Simulation summary

Q: What does HSE03 give for CuAlC2O6 (space group R-3) (+1.5% biaxial strain in the (0001) plane)?
A: The theoretical direct band gap is 3.247 eV.

Task: estimate the LAK result for TaNb3N4 (space group Pmm2).
Answer: theoretical direct band gap 0.933 eV

Task: estimate the HSE06@PBE result for HfGeO4 (space group I-4m2).
Answer: theoretical direct band gap 5.381 eV

In experiments on unstrained K2PdC2 (P-3m1), the smallest direct gap is 2.55 eV (powder, diffuse reflectance).
Task: estimate the r2SCAN result for K$_{2}$PdC$_{2}$ (space group No. 164) (-2.25% biaxial strain in the (10-10) plane).
Answer: theoretical direct band gap 1.442 eV